Calculated properties

* monoclinic Ga₅P₃As₂ (010) (space group Cm), d_slab = 5.9 Å: DFT-HSE06 (remark: doubtful: two programs disagree under PBEsol) calculated E_g (direct) 1.467 eV; vs measured: GaP0.6As0.4 (alloy, F-43m): smallest direct gap = 2.16 eV (polycrystal, 1e+17 carriers per cm³, 300 K, electroreflectance)
* orthorhombic Sn₂STe (010) (space group Pmc2₁), d_slab = 9.2 Å: HISS (remark: doubtful: the cells may differ in a second way, such as a distortion that only some of them made, so their differences needn't come from the stated change) calculated E_g (direct) 1.367 eV
* monoclinic calcium thallium iodide (CaTl₂I₄) (space group C2/m), (100) slab, d_slab = 6.5 Å: optB88-vdW calculated E_g (direct) 2.773 eV
* monoclinic indium gallium aluminum sulfide (InGa₂AlS₆) (space group C2/c): DFT-PBEsol calculated E_g (direct) 1.243 eV
* CdAlAsSe (space group R3m), (11-20) surface, 8.2 Å film: DFT-r2SCAN calculated E_g (direct) 2.107 eV
* SrZrO3 (space group C2/c), (010) surface, 10.0 Å film: HSE12 calculated E_g (direct) 4.554 eV
* monoclinic rubidium lithium cadmium sulfide (RbLiCdS₂) (space group C2/m), (010) slab, d_slab = 8.4 Å: DFT-HSE06 calculated E_g (direct) 2.828 eV
* orthorhombic BaAg₂GeS₄ (001) (space group I222), d_slab = 8.0 Å: HSE12 calculated E_g (direct) 3.154 eV
* rhombohedral Cs-Rb-Au compound CsRb₃Au₄ (112̄0) (space group R3̄m), d_slab = 11.5 Å: HISS calculated E_g (direct) 1.238 eV
* BeTlBr3 (space group C2/m), (001) surface, 5.4 Å film: DFT-r2SCAN calculated E_g (direct) 4.424 eV
* monoclinic magnesium cadmium zinc sulfide (MgCd₂Zn₂S₅) (space group Cm), (010) slab, d_slab = 5.9 Å: HISS+SOC calculated E_g (direct) 3.755 eV
* tetragonal lutetium molybdenum oxide (Lu₂MoO₆) (space group I4̄2m), (101) slab, d_slab = 7.7 Å: HISS calculated E_g (direct) 5.835 eV
* KNa2Sb, (110) film, about 8 Å thick, with Li for the outermost Na: DFT (LDA) calculated E_g (direct) 0.373 eV
* trigonal Ga₃AlPAs₃ (112̄0) (space group P3m1), d_slab = 5.9 Å: HISS+SOC calculated E_g (direct) 1.804 eV
* hexagonal cesium hydride (CsH) (space group P6₃/mmc), (101̄0) slab, d_slab = 7.4 Å: DFT-HSE06 calculated E_g (direct) 2.392 eV; vs measured: CsH (Fm-3m): band gap = 4.4 eV (at zero pressure)
* hexagonal magnesium copper phosphide (MgCuP) (space group P6₃mc), (112̄0) slab, d_slab = 9.9 Å: HSE12s (remark: doubtful: the cells may differ in a second way, such as a distortion that only some of them made, so their differences needn't come from the stated change) calculated E_g (direct) 1.292 eV
* PbBiO2F (space group P21/m): DFT-HSE06 calculated E_g (direct) 3.482 eV
* trigonal NaPdO₆I (112̄0) (space group P312), d_slab = 5.1 Å: DFT-PBEsol calculated E_g (direct) 0.156 eV
* monoclinic Hf₂SnS₄Se₂ (space group Cm), isolated sheet, layer number N = 1: DFT (LDA) calculated E_g (direct) 1.252 eV
* trigonal CsCaSbBr₆ (112̄0) (space group P312), d_slab = 14.7 Å: DFT-HSE06 calculated E_g (direct) 3.805 eV
* orthorhombic aluminum vanadium oxide (AlVO₄) (space group Cmcm), (110) slab, d_slab = 9.1 Å: DFT-PBEsol calculated E_g (direct) 1.205 eV
* monoclinic In₄Se₃S (space group Pm): HISS calculated E_g (direct) 1.672 eV, orientationally averaged effective hole mass (harmonic average) 0.337 m_0
* rhombohedral magnesium telluride (MgTe) (space group R3̄m), isolated sheet, layer number N = 1: HSEsol calculated E_g (direct) 3.806 eV; vs measured: bulk MgTe (F-43m): band gap = 3.6 eV
* Sc2Ga3AlN6 (space group C2/m), (100) surface, 9.1 Å film: DFT-PBEsol calculated E_g (direct) 1.155 eV
* tetragonal silver indium gallium telluride (Ag₂InGaTe₄) (space group I4̄2m), (100) slab, d_slab = 15.7 Å: DFT-r2SCAN calculated E_g (direct) 0.791 eV; vs measured: AgGa0.5In0.5Te2 (alloy, I-42d): band gap = 1.12 eV (film, 295 K, optical absorption edge)
* hexagonal Sr₂Au₂PAs (112̄0) (space group P6̄m2), d_slab = 6.6 Å: sX-LDA (remark: doubtful: the gap is so narrow that the bands may be crossed or inverted) calculated E_g (direct) 0.107 eV
* trigonal RhTeBr (space group P3m1): HISS calculated E_g (direct) 2.518 eV, orientationally averaged effective hole mass (harmonic average) 0.993 m_0
* orthorhombic MoReS₂Te₂ (110) (space group Imm2), d_slab = 10.0 Å: DFT (LDA) calculated E_g (direct) 0.316 eV
* InGa4As5 (space group I-4m2), (100) surface, 8.1 Å film: HISS+SOC calculated E_g (direct) 2.019 eV; vs measured: Ga0.8In0.2As (alloy, F-43m): band gap = 1.13 eV (film, 300 K, direct; epitaxial single crystal on (100) GaAs, n = 1e17-1e18 cm-3, electroreflectance)
* tetragonal indium gallium antimonide (InGaSb₂) (space group I4̄2d), (110) slab, d_slab = 13.4 Å: WC calculated E_g (direct) 0.604 eV; vs measured: bulk Ga0.5In0.5Sb (alloy, F-43m): band gap = 0.34 eV
* PbO2 (space group C2/m), (100) surface, 7.8 Å film: DFT-HSE06 calculated E_g (direct) 1.652 eV
* orthorhombic strontium palladium oxide (Sr₂PdO₄) (space group Pbam), (010) slab, d_slab = 9.8 Å: DFT-PBEsol calculated E_g (direct) 0.757 eV